DFT-PBEsol predicts that a Hf substitutional on Sc (HfSc) in B2 ScAl (Pm-3m, cubic) (1 in 16) has an electronic density of states near the Fermi level (within about 0.4 eV) of 0.513 states/eV per atom.
DFT-PBEsol predicts that a Cd substitutional on Al (CdAl) in hexagonal niobium tungsten aluminum carbide NbWAlC (P63mc, hexagonal) (1 in 8) has an electronic density of states near the Fermi level (within about 0.4 eV) of 0.422 states/eV per atom.
DFT-PBE gives a substitutional Cd dopant (CdLi) (site 1 of 2) in 9R lithium metal (R-3m, rhombohedral) (1 in 48) an electronic density of states near the Fermi level (within about 0.4 eV) of 0.456 states/eV per atom.
DFT-PBE predicts that a neutral vacant N site (VN) in trigonal hafnium niobium nitride HfNbN2 (P3m1, trigonal) (36-atom cell) has an electronic density of states near the Fermi level (within about 0.4 eV) of 0.364 states/eV per atom.
PBE+SOC gives trigonal zirconium titanium nitride ZrTi2N3 (P-3m1, trigonal) an electronic density of states near the Fermi level (within about 0.4 eV) of 0.391 states/eV per atom.
SCAN predicts that monoclinic platinum lithium silver hydride PtLiAgH2 (C2/c, monoclinic) has an electronic density of states near the Fermi level (within about 0.4 eV) of 0.094 states/eV per atom.
revTPSS predicts that a Fe substitutional on Co (FeCo) in trigonal Co-Ni-Cu compound CoNiCu (P3m1, trigonal) (25% Fe) has an electronic density of states near the Fermi level (within about 0.4 eV) of 0.915 states/eV per atom, a spin polarization near E_F of -61.91 %, a total magnetic moment per cell of 10.03 μ_B and a largest local magnetic moment (spin contribution) of 2.712 μ_B.
DFT-PBEsol predicts that a neutral Nb antisite on the Ta site (NbTa) (next to 4 Nb and 4 Ta) in cubic ordered Ta0.75Nb0.25 (Fm-3m, cubic) (32-atom cell) has an electronic density of states near the Fermi level (within about 0.4 eV) of 1.288 states/eV per atom.
DFT (LDA) predicts that an In substitutional on Nb (InNb) in hexagonal niobium molybdenum sulfide NbMoS4 (P-6m2, hexagonal) (1 in 4) has an electronic density of states near the Fermi level (within about 0.4 eV) of 0.299 states/eV per atom.
DFT-PBEsol gives Sn substituting for Si (site 2 of 4) in PtNi3Si4 (Pmc21) (12.5% Sn) an electronic density of states near the Fermi level (within about 0.4 eV) of 0.292 states/eV per atom.
AM05 gives a neutral Al vacancy (site 2 of 3) in MoAl5 (P6322) (48-atom cell) an electronic density of states near the Fermi level (within about 0.4 eV) of 0.288 states/eV per atom.
DFT-r2SCAN gives a neutral vacant Pd site (VPd) in CeMg2Si2-type BaPd2As2 (30-atom cell) (remark: doubtful) an electronic density of states near the Fermi level (within about 0.4 eV) of 0.323 states/eV per atom.
DFT-PBEsol gives Sn2GeSi (Pmm2) an electronic density of states near the Fermi level (within about 0.4 eV) of 0.112 states/eV per atom, an isotropic shear modulus μ (Hill approximation) of 31.84 GPa and an E_VRH of 80.30 GPa.
DFT-r2SCAN gives a neutral Mg vacancy in B2 MgTl (Pm-3m) (32-atom cell) an electronic density of states near the Fermi level (within about 0.4 eV) of 0.362 states/eV per atom.
DFT-PBE predicts that hcp cobalt (P63/mmc, hexagonal) has an electronic density of states near the Fermi level (within about 0.4 eV) of 0.956 states/eV per atom, a spin polarization near E_F of -53.39 % and a largest local magnetic moment (spin contribution) of 1.603 μ_B. As measured, Co (P63/mmc) has an ordered moment of 1.71 μB (powder, for Co).
PW91 predicts that a neutral vacant Al site (VAl) (next to 6 Al, 2 Cu and 4 Mo) in tetragonal Mo-Cu-Al compound Mo2CuAl5 (P4/mmm, tetragonal) (32-atom cell) has an electronic density of states near the Fermi level (within about 0.4 eV) of 0.360 states/eV per atom.